First-principles data

L12 Fe₃Ga (Pm3̄m)
functional: r2SCAN+rVV10
mean density of states in a window of roughly ±0.2 eV centred on EF: 0.348 states/eV per atom
average Fermi velocity: 3.681 10⁵ m/s
spin polarisation near the Fermi level: -50.61 %
maximum local spin moment: 2.560 μ_B
experiment: Fe3Ga (Fm-3m): ordered moment 1.5 μB (for Fe, 298 K, site A)

Hg₂SiO₄ (Fddd), neutral Hg vacancy (V_Hg), 28-atom simulation cell, with respect to the elemental phases
functional: PBE+D3(BJ)
formation energy E_f: 3.7 eV

B20 CoSi (P213), (001) surface, 8.8 Å film
functional: PBEsol
WF: 4.6 eV
experiment: CoSi (P213): work function 4.87 eV (polycrystal)

ScAlO₃ (R32), neutral Sc-on-Al antisite defect (Sc_Al), 40-atom simulation cell, with respect to the elemental phases
functional: LDA
remark: doubtful: it includes the strain energy of another functional's geometry
formation energy E_f: -1.6 eV

BaSrZnTeO₆ (F4̄3m)
functional: PBEsol+U
remark: doubtful
mean high-frequency relative permittivity: 4.517
long-wavelength refractive index n∞ averaged over polarisation directions: 2.125

Li₄PbSe₂I₂ (P4/mmm), neutral Pb-on-Se antisite defect (Pb_Se), cell size N_atoms = 36
functional: PBE
net spin magnetic moment per cell: 1.998 μ_B
maximum local spin moment: 0.851 μ_B

Ga₄Bi₃Sb (I4mm), S substitutional on Bi (S_Bi) (site 2 of 2), 1 out of 12
functional: LDA
remark: doubtful: it includes the strain energy of another functional's geometry
energy of substitution: -1.0 eV

Au3In (I4/mmm)
functional: PET-OMAD-S (machine-learned potential)
ΔHf: -0.1 eV per atom

wurtzite MgO, neutral native O interstitial (Oᵢ), cell size N_atoms = 36
functional: r2SCAN
maximum change in position of a host atom: 0.749 Å

Fe₃Co₂Ni(010) (Cmmm), thickness t = 17.5 Å
functional: PBE
nearest-neighbor distance averaged over all atoms: 2.440 Å
vertical distance between the film's topmost and bottommost nuclei: 15.74 Å
shortest interatomic distance: 2.361 Å

OsPt₄(101̄1) (R3̄m), thickness t = 7.1 Å
functional: LDA
remark: doubtful: it includes the strain energy of another functional's geometry
specific surface energy: 2.8 J/m2

KMnS₂(001) (C2/c), thickness t = 12.2 Å
functional: PBE
specific surface energy: 0.5 J/m2

PtPBr (P3m1), two-dimensional (2D) nanosheet, 1L
functional: LDA
remark: doubtful: it includes the strain energy of another functional's geometry
cleaving energy: 0.2 J/m2

ordered CuIn₀.₅Al₀.₅O₂(101̄0) (P3̄m1), thickness t = 5.3 Å
functional: PBEsol
ionization energy: 5.0 eV

LiOH (P4/nmm)
functional: r2SCAN+D3(BJ)
lattice parameter a: 3.486 Å
volumetric mass density: 1.590 g/cm3
nearest-neighbor distance averaged over all atoms: 1.285 Å
experiment: a = 3.549, c = 4.334 Å (tetragonal, single crystal, single-crystal neutron diffraction), density 1.4 g/cm³

BiSb, (112̄0) slab, slab thickness of about 9 Å
functional: HSE06@PBE
ionization energy: 4.6 eV

Y₂O₃ (R3̄c)
functional: HSE06
calculated largest gap near EF: 6.037 eV
calculated HOMO-LUMO gap: 6.037 eV
experiment: Y2O3 (cubic, Ia-3): band gap 5.6 eV

Ti₃Se₄(0001) (P6₃/m), thickness t = 7.1 Å
functional: PBE
mean density of states in a window of roughly ±0.2 eV centred on EF: 0.904 states/eV per atom

TiNb2MoSi8 (C222)
functional: optB88-vdW
mean density of states in a window of roughly ±0.4 eV centred on EF: 0.365 states/eV per atom

Cu3Au-type MnNi₃
functional: PBEsol
mean density of states in a window of roughly ±0.4 eV centred on EF: 1.062 states/eV per atom
spin polarisation near the Fermi level: 4.97 %
maximum local spin moment: 3.202 μ_B
experiment: ordered moment 3.2 μB (for Mn, ordered alloy)

rhombohedral BiAlO₃(112̄0) (R3c), thickness t = 5.4 Å
functional: PBEsol
ionization energy: 5.0 eV

ordered SnS₀.₅Se₀.₅ (Amm2), two-dimensional (2D) nanosheet, 2-layer-thick film
functional: rev-vdW-DF2
cleaving energy: 0.5 J/m2

AgTlSn2P4 (C2)
functional: PBEsol
calculated bandgap energy: 0.0 eV

AgP₂BiSe₆ (R3̄), As substitutional on Se (As_Se) (1-fold site), 1 out of 24
functional: r2SCAN+D3(BJ)
calculated largest gap near EF: 1.142 eV
calculated HOMO-LUMO gap: 0.000 eV
experiment: undoped AgP2BiSe6 (R-3): band gap 1.44 eV (single crystal, optical transmission)